First-principles data

Ti<sub>3</sub>Ta<sub>2</sub>NbRu<sub>6</sub> [I4mm], neutral antisite Ru on the Ti sublattice (site 3 of 3), 24-atom cell, from the pure elements by DFT (PBEsol) → E<sub>f</sub> 1.64 eV
Ca<sub>2</sub>SiO<sub>4</sub> [C2/c] by DFT (r2SCAN) → V/N 13.5 Å3/atom; vs experiment: Ca2SiO4 (P21/c): volume 12.24 Å³/atom (diffraction)
Sc<sub>3</sub>SiC [Pm-3m], neutral antisite Si on the C sublattice, 35-atom cell by optB88-vdW → density of states N(E) averaged over approximately E<sub>F</sub> ± 0.4 eV 0.438 states/eV per atom
LaAgO [P4/nmm] by HISS+SOC → computed band gap 0.00 eV
Lu2InF7 [Cmmm] by HSE06+BSE (remark: doubtful) → binding energy of the lowest zero-momentum exciton 0.995 eV
Ru<sub>3</sub>CoNi<sub>2</sub> [Cm], (0 1 0)-oriented surface, 6.5 Å film by DFT (r2SCAN) (remark: doubtful) → density of states N(E) averaged over approximately E<sub>F</sub> ± 0.2 eV 1.158 states/eV per atom, electron spin polarization in an energy window around E<sub>F</sub> -8.82 %, max. atomic spin moment m<sub>s</sub> 2.015 Bohr magnetons
VPd<sub>6</sub>Sb [P4/mmm], neutral antisite Sb on the vanadium sublattice, 32-atom cell by DFT (PBEsol) → density of states N(E) averaged over approximately E<sub>F</sub> ± 0.4 eV 0.740 states/eV per atom, electron spin polarization in an energy window around E<sub>F</sub> 37.82 %, total spin moment per cell 4.793 Bohr magnetons, max. atomic spin moment m<sub>s</sub> 1.491 Bohr magnetons
PbSnSSe [Cm], (0 1 0)-oriented surface, 6.3 Å film by DFT (r2SCAN) → ionization energy 4.48 eV